Computed values

formula; symmetry; system; functional; remark; volume per atom [Å^3/atom]; expt.
BeCu3O4; Cm; -; DFT-LDA; doubtful; 9.4; -
MnMgOSe; Pm, monoclinic; -; PET-OMat-S (machine-learned potential); -; 15.7; -
Ti-Rh-Ni-Al compound Ti₂Rh₅Ni₂Al₅; P4mm, tetragonal; -; DFT (PBEsol); -; 13.2; -
Cu-Al compound Cu₂Al₃; Immm, orthorhombic; +0.8% strain applied along the [100] axis; DFT (PBEsol); -; 13.8; -
calcium magnesium chloride (CaMgCl₄); C2/m, monoclinic; +2% strain applied along the [010] axis; PET-OMAD-S+D3(BJ) (machine-learned potential); -; 23.5; -
magnesium germanium arsenide; P3m1, trigonal; -; DFT (r2SCAN); -; 25.2; -
Pb₅C₄Ge; R3m, rhombohedral; under 1.5 GPa; MACE-MPA-0 (machine-learned potential); -; 20.6; -
SiO2; P6222; +2% uniaxial strain along [11-20]; DFT (PBE); -; 14.1; unstrained SiO2 (P6222): volume 13.23 Å³/atom (diffraction)
barium zirconium titanium oxide (Ba₃ZrTi₂O₉); Cmm2, orthorhombic; (100) biaxial strain, ε = +1.6%; DFT (r2SCAN); -; 14.0; -
zinc-blende indium arsenide; F4̄3m, cubic; (001) biaxial strain, ε = -0.8%; r²SCAN+D3(BJ); -; 27.9; unstrained InAs (F-43m): volume 27.79 Å³/atom (diffraction)
Mo3ReS8; Pmm2; +1.6% biaxial strain in the (010) plane; rev-vdW-DF2; -; 18.2; -
FeCoNi; I4mm; -; EAM (force field); -; 11.2; -
GeSb₂S₄; I4̄m2, tetragonal; -; DFT (PBE); -; 23.4; -
AlB₃As₄; P4̄3m, cubic; (001) biaxial strain, ε = -3%; RPBE+D3; -; 15.6; -
Ru3Co6Cu5; P3m1; -; DFT (PBEsol); -; 11.5; -
Ni₂NH; P4̄m2, tetragonal; -; DFT (PBE); -; 8.4; -